With DFT-PBE, we obtain for Pt<sub>7</sub>FeNi<sub>8</sub> (space group #69) (same cell size and shape as Mn<sub>7</sub>FeNi<sub>8</sub>) a ⟨d<sub>NN</sub>⟩ of 2.469 Å and an average of the 14 shortest interatomic distances from the Pt site of 2.698 Å. With DFT-PBE, we obtain for La<sub>2</sub>CoTiO<sub>6</sub> (space group #225) (remark: not the ground state) an E<sub>form</sub> of -2.7 eV atom⁻¹. Calculations on PbZn<sub>4</sub>S<sub>4</sub>Se (space group #160) with MACE-MPA-0 (machine-learned potential) yield an atomic volume of 23 Å^3/atom. With DFT-PBEsol, we obtain for TiHfCN (space group #160) (uniaxial strain ∥ [0001]: +3%, transverse dimensions constant) a ⟨d<sub>NN</sub>⟩ of 2.208 Å, a d<sub>min</sub>(Hf–first shell) of 2.263 Å and a largest Hf–ligand distance in the first coordination shell of 2.264 Å. With PBEsol+U, we obtain for HfWTi<sub>2</sub>O<sub>8</sub> (space group #65) a DOS near E<sub>F</sub> (about ±0.4 eV) of 0.286 states/eV per atom, a DOS spin polarization near E<sub>F</sub> of 57.57 % and a highest spin magnetic moment among all atomic sites of 0.977 μ_B. Calculations on GaBS<sub>2</sub> (space group #187) with rev-vdW-DF2 yield a min. optical phonon freq. at Γ (imag. as negative) of 25.85 cm-1. Calculations on Pb2Cd3S4Se (space group Imm2) with DFT-PBEsol yield an atomic volume of 29 Å^3/atom. Calculations on monoclinic Hg2Mg4SeSTe4 (space group C2) with DFT-PBEsol yield an effective mass of electrons of 0.12 m0. With DFT-PBE, we obtain for NbZrSi<sub>2</sub>O<sub>8</sub> (space group #119) (+1.5% (110) biaxial strain) a DOS near E<sub>F</sub> (about ±0.4 eV) of 0.249 states/eV per atom. Calculations on Ba<sub>2</sub>ZnTeO<sub>6</sub> (space group #225) with DFT-PBE yield a min. optical phonon freq. at Γ (imag. as negative) of 88.95 cm-1. With PET-OMat-S (machine-learned potential), we obtain for LaIn<sub>2</sub>N<sub>3</sub> (space group #164) (same cell size and shape as LaSc<sub>2</sub>N<sub>3</sub>) a C<sub>44</sub> of 66.93 GPa. Calculations on Y2TaNbO8 (space group C2) with MACE-MPA-0 (machine-learned potential) yield a min. optical phonon freq. at Γ (imag. as negative) of 110.7 cm-1. With PBE0, we obtain for ZB InAs (-2.4% (001) biaxial strain) a calculated band-gap energy of 0.5 eV. In the lab, unstrained InAs (zinc blende, F-43m) shows a band gap of 0.36 eV. Calculations on stannite-type Ag<sub>2</sub>ZnSnS<sub>4</sub> (+1.5% (110) biaxial strain, out-of-plane dimension fixed) with optB88-vdW (remark: doubtful: the gap is so narrow that the bands may be crossed or inverted) yield a calculated band-gap energy of 0.1 eV. With DFT (LDA), we obtain for YScO3 (space group R-3c) an E<sub>form</sub> of -3.9 eV atom⁻¹. Calculations on Li<sub>12</sub>WMoN<sub>8</sub> (space group #115) with DFT-r2SCAN yield a calculated minimum direct band gap of 3.276 eV. With DFT-PBEsol, we obtain for HfTa2Nb2N5 (space group I4/mmm) an E<sub>form</sub> of -1.3 eV atom⁻¹. Calculations on WMoSe<sub>2</sub>Te<sub>2</sub> (space group #156) with optB88-vdW yield a hole conductivity effective mass (directional harmonic mean) of 0.937 m0. With DFT-PBE, we obtain for YCoGa<sub>5</sub> (space group #123) (at p = 1.5 GPa) a cell parameter a of 4.204 Å, a unit cell dimension c of 6.797 Å, a mass per unit volume of 6.861 g/cc, a ⟨d<sub>NN</sub>⟩ of 2.609 Å, a d<sub>min</sub>(Co–first shell) of 2.464 Å and a largest Co–ligand distance in the first coordination shell of 2.464 Å. In experiments on YCoGa5 (HoCoGa5 type, P4/mmm) at ambient pressure, a = 4.218, c = 6.805 Å. With GFN1-xTB (tight binding), we obtain for In<sub>4</sub>PAs<sub>2</sub>Sb (space group #38) (remark: without LO-TO splitting) a highest optical phonon frequency at Γ of 325 cm-1. Calculations on alpha-AlH<sub>3</sub> (-2.25% (10-10) biaxial strain, out-of-plane dimension fixed) with DFT-r2SCAN yield a calculated minimum direct band gap of 3.574 eV. As measured, unstrained AlH3 (R-3c) has an optical gap of 3.72 eV (powder, UV-vis diffuse reflectance absorption edge). With HSE06@PBE, we obtain for Zn<sub>6</sub>SeTe<sub>5</sub> (space group #156) (-1% axial strain in the [1-100] direction) a calculated band-gap energy of 1.5 eV. With DFT-r2SCAN, we obtain for Tl<sub>4</sub>PbTe<sub>3</sub> (space group #140) (+0.75% (001) biaxial strain) a strain energy of 0.615 meV atom⁻¹ and an average of the two in-plane principal stresses (tension taken as positive) of 0.399 GPa. With DFT-PBEsol, we obtain for TiMo<sub>2</sub>SnTe<sub>8</sub> (space group #12) a mass per unit volume of 6.885 g/cc, a ⟨d<sub>NN</sub>⟩ of 2.737 Å, a cell parameter a of 12.73 Å, a lattice parameter b of 7.131 Å, a unit cell dimension c of 8.458 Å and a β (conventional cell) of 119.9 degrees.